Computed values

Within HSEsol, orthorhombic CuGeO3 [Pmma] is found to have a spin magnetic moment of Cu of 0.76 μ_B.

Gd4GaSbS9 [Aea2] was studied in vdW-DF2, where its spin magnetic moment of Gd equals 6.88 μ_B.

Within B3LYP, bismuthinite (bismuth sulphide) [Pnma, #62] is found to have a unit-cell parameter a of 12.806 angstrom, a b lattice parameter of 4.053 angstrom and a c of 11.457 angstrom. When Bi2S3 (Pnma) is measured, a = 11.354, b = 3.991, c = 11.188 Å (diffraction, on the paper's own axes).

alpha-VIr [Cmmm, #65] was studied in OFR2, where its V/N equals 13.4 A^3/atom. Measurements on VIr (Cmmm) find a volume of 13.67 Å³/atom (diffraction).